Computed values

With r2SCAN, we obtain for InGa₅N₆ in P3m1 an average volume per atom of 12.0 A^3/atom.

Calculations on fcc Pb with PET-MAD-S 1.6 (machine-learned potential) yield an average volume per atom of 31.3 A^3/atom. When Pb (Fm-3m) is measured, the volume is 30.33 Å³/atom (diffraction).

With PET-OMat-S (machine-learned potential), we obtain for Ca3Mg3Gd2 in R-3m an average volume per atom of 32.3 A^3/atom.

Calculations on Mn₂SeTe in P2/m with vdW-DF-cx yield an average volume per atom of 21.1 A^3/atom.

With MACE-MPA-0 (machine-learned potential), we obtain for Ti₂PbBaO₆ in P4/mmm an average volume per atom of 12.8 A^3/atom.

Calculations on Ti₄BNS₂ in P3̄m1 with PBEsol yield an average volume per atom of 12.3 A^3/atom.

With WC, we obtain for Na₆CSe in Pmmm an average volume per atom of 28.5 A^3/atom.

With SevenNet-0 (machine-learned potential), we obtain for ZrSi₄Ge₅ in I4̄m2 an average volume per atom of 23.1 A^3/atom.